Computed values

r2SCAN+rVV10 gives β-SnSe a Se vacancy formation energy E_vac at the surface of 1.88 eV. r2SCAN gives Ba8PbW16O51(TeO3)7 [Cm, No. 8] a net spin moment of 0.0 μ_B/atom. HSE06 with spin-orbit coupling where it matters, at 300 K predicts that Ca2YW2O8(AsO4) [I4_1/a, No. 88] has an electron density-of-states effective mass (HSE06) of 2.09 m0. HSE06 gives Nd2MgSe4 [Fd-3m] (remark: 4f levels left out) a computed E_g^dir of 1.83 eV and a computed E_g (with SOC) of 1.69 eV. r2SCAN gives Rh5Al2As [Pbam, No. 55] a formation enthalpy of -0.7 eV/atom. HSE06 gives BaGa2B2O7 [Cmcm, No. 63] an electron complexity factor (HSE06) of 1, a HSE06 conduction-band effective mass in the light-mass direction of 0.38 m0, a m_e* (HSE06, heaviest direction) of 0.48 m0, a minimum vertical separation between the two lowest conduction bands near the CBM (HSE06) of 2.02 eV, an assured n-type complexity factor calculated with the HSE06 hybrid functional of 1 and an assured HSE06 electron DOS effective mass of 0.44 m0. r2SCAN+rVV10 gives Y3C2 [Fddd, No. 70] (remark: the magnetic order is undecided) a net spin moment of 0.2 μ_B/atom. a search for surface states (r2SCAN) gives Cu2InGaTe4 [I-4, No. 82] (remark: may differ on a face or cut of like energy) a computed extension of empty surface states into the gap from the conduction band edge of 0.00 eV, a computed extent of occupied surface states into the band gap of 0.00 eV and a computed part of the energy gap E_g taken up by surface states of 0.00 eV. r2SCAN+rVV10 gives a Cu2HgSnTe2S2(011) slab [Fmm2, No. 42] a surface energy γ of 0.4 J m-2. r2SCAN gives a dilute Ag solute in NbFeSi2 [Pbam] a ΔH_sol(Ag) of 1.64 eV, an enthalpy of solution of Ag at saturation of 1.64 eV and a change in crystal volume on incorporating a single silver impurity of 8.3 Å³. HSE06+D3 predicts that chalcopyrite AgGaSe2 [I-42d, No. 122] has a computed E_g^dir of 1.52 eV, a computed E_g (with SOC) of 1.46 eV, a crystal density of 5.81 g/cc and a signed distance to the hull of all other phases (positive above) of -33 meV/atom. In the lab, AgGaSe2 (I-42d) shows a band gap of 1.83 eV, a band gap of 1.8 eV (chalcopyrite, 298 K) and a density of 5.84 g/cm³ (chalcopyrite, X-ray). r2SCAN predicts that V6NiRh [Pm-3, No. 200] has a compression modulus of 224 GPa.